Calculated properties

crystal, symmetry, case, functional, remark, result, expt.
PdRu6, C2/m, -, PBEsol, -, V/N 14 A^3/atom, -
SnSTe, C2, "neutral H interstitial, 24-atom cell, from the pure elements", r2SCAN+SOC, doubtful: it includes the strain energy of another functional's geometry, E_form 0.1 eV, -
CaGa2Pt, "Cmcm, No. 63", -, r2SCAN+SOC, -, V/N 19 A^3/atom, -
Zr6InAl, Pm-3, "neutral In vacancy, 32-atom cell, from the pure elements", r2SCAN+SOC, -, E_form 3.8 eV, -
Cd8S3Se5, "P3m1, No. 156", "neutral vacant cadmium site (site 1 of 8), 48-atom cell, from the pure elements", LDA, doubtful: it includes the strain energy of another functional's geometry, E_form 3.9 eV, -
Al3Hf2Ni, "P6_3/mmc, No. 194", "molybdenum on the hafnium site, 1 in 12", r2SCAN+rVV10, -, energy of substitution 0.4 eV, -
NiO4W, "C2/m, No. 12", -, CAM-B3LYP, -, calculated largest eigenvalue gap in the neighborhood of the Fermi level 7.715 eV; calculated energy gap between occupied and unoccupied states 7.715 eV; highest spin moment of any atom 1.732 μ_B, "NiO4W (P2/c): ordered moment 2.25 μB (for Ni, by neutron diffraction, on a single crystal); NiO4W (wolframite, P2/c): band gap 2.97 eV"
CaSr2, "I4/mmm, No. 139", "(110) facet, 14.5 Å film", BEEF-vdW, doubtful: it includes the strain energy of another functional's geometry, specific surface energy 0.4 J m-2, -